- AgZn2CoMg2 in C2/m: r²SCAN+rVV10 atomic volume 15.5 Å^3/atom
- Ti2AgNiAl2 in P-6m2: HSE06 density of electronic states g(E) within roughly 0.2 eV on either side of the Fermi level 0.672 states/eV per atom
- AlGa2In2P5 in I-4m2: r2SCAN conduction-band effective mass 0.22 m_e
- IrNaK2H6 in Fm-3m, -1.6% biaxial strain parallel to (110): HSE06 computed band gap 3.95 eV
- ZrSiC2 in P3m1, at a pressure of 7.5 GPa: PBEsol lowest zone-center optical phonon frequency (negative if imaginary) 162.7 cm-1, κl,avg (300 K) 35.16 W m⁻¹ K⁻¹, in-plane (⊥ c) lattice thermal conductivity at 300 K 44.21 W m⁻¹ K⁻¹, average lattice thermal conductivity of the isotopically pure crystal at 300 K 36.85 W m⁻¹ K⁻¹
- CdNaCsS2 in I-4m2: PET-OMAD-S (machine-learned potential) (remark: without LO-TO splitting) maximum zone-center phonon frequency (no LO-TO splitting) 291 cm-1
- Cu4CaP2 in R-3m, +0.5% biaxial strain parallel to (0001): HSE06 atomic volume 15.2 Å^3/atom
- BeP in C2/m: HSE06 computed band gap 0.00 eV
- ordered GaP0.2As0.8 in I-4m2, at the lattice parameters of In5PAs4: PBEsol computed band gap 0.00 eV; vs experiment: unstrained GaP0.2As0.8 (alloy, F-43m): band gap 1.65 eV (300 K, direct, electroreflectance)
- disodium peroxide in P-6m2: PBEsol lowest zone-center optical phonon frequency (negative if imaginary) 155.8 cm-1
- RuNi2Cu in P-6m2, -0.5% biaxial strain in the (11-20) plane: HSE03 computed band gap 0.00 eV
- In2ScYN4 in I4/mmm, at a pressure of 4 GPa: HSE06 atomic volume 12.5 Å^3/atom
- RuY2Si in P4/mmm: PBEsol+DMFT largest local d moment surviving at long times in the paramagnet 0.098 μ_B, largest equal-time local magnetic moment of any d shell 1.473 μ_B, quasiparticle mass enhancement 1.104
- Hf3CO2 in Immm, +2% biaxial (001) strain at constant perpendicular cell length: PBEsol density of electronic states g(E) within roughly 0.2 eV on either side of the Fermi level 0.353 states/eV per atom, strain energy per atom 15.05 meV per atom, average of the two in-plane principal stresses (tension taken as positive) 9.484 GPa
- CSi3 in Pmn2_1: HSE06 computed band gap 0.00 eV
- Rh2ZnMg in P4/mmm: PBEsol heat of formation -0.38 eV atom⁻¹
- Al4N3As in P3m1, at 3 GPa: r2SCAN ρ_calc 3.572 g/cm^3, average nearest-neighbour interatomic distance 1.944 Å, mean distance d_avg of the 4 nearest atoms from the As site 2.897 Å
- titanium(II) selenide in P6_3/mmc, +1% uniaxial deformation along [0001]: PBEsol lowest zone-center optical phonon frequency (negative if imaginary) 173.0 cm-1
- Mg3Sc2La in P4/mmm: PBEsol atomic volume 24.9 Å^3/atom
- CuHg3 in Pm-3m: MS0 atomic volume 19.1 Å^3/atom
- NiMo3 in Cmmm: MACE-MPA-0 (machine-learned potential) modulus of rigidity (Hill average) 87.44 GPa, Hill-averaged Young's modulus 237.1 GPa, νH 0.356, polycrystalline longitudinal sound velocity 6.284 km s⁻¹, polycrystalline shear wave velocity 2.974 km s⁻¹, Debye temperature ΘD from the average sound velocity 408.1 K
- AlZn2Rh4Ti in P4/mmm: LDA+SOC density of electronic states g(E) within roughly 0.2 eV on either side of the Fermi level 0.230 states/eV per atom
- HfSSe in P3m1, -1% biaxial strain parallel to (0001): PET-OMAD-S+D3(BJ) (machine-learned potential) atomic volume 21.0 Å^3/atom
- Zn2CdMgS4 in I-42m, +1.5% strain along [110], no Poisson relaxation: r2SCAN average nearest-neighbour interatomic distance 2.396 Å, distance from zinc to the closest atom in its first coordination shell 2.361 Å, d_max from Zn to its first coordination shell 2.371 Å
- GeSi11C2 in R3m, -0.8% uniaxial strain along [0001]: HSE06 atomic volume 17.3 Å^3/atom
- GaK2BC2 in C2/m: HSE06 density of electronic states g(E) within roughly 0.4 eV on either side of the Fermi level 0.044 states/eV per atom, formation energy referenced to the P63/mmc phases of KBC and KGaC 123.5 meV per atom
- Zr2N2Se in P6_3/mmc, at a pressure of 4 GPa: SevenNet-0 (machine-learned potential) (remark: without LO-TO splitting) maximum zone-center phonon frequency (no LO-TO splitting) 509 cm-1
- Mn2BaSb2 in I4/mmm, +2% uniaxial deformation along [100]: PBEsol (remark: not the ground state) lowest zone-center optical phonon frequency (negative if imaginary) 26.71 cm-1
- rock-salt scandium mononitride: LDA atomic volume 10.9 Å^3/atom; vs experiment: volume 11.39 Å³/atom (diffraction)
- P4Te3 in R-3m, at 1.5 GPa: LDA density of electronic states g(E) within roughly 0.2 eV on either side of the Fermi level 0.185 states/eV per atom
- AlGa2PSb2 in I-4m2: PBEsol heat of formation -0.15 eV atom⁻¹
- Bi2SSe2 in R-3m: rMGGAC computed band gap 1.01 eV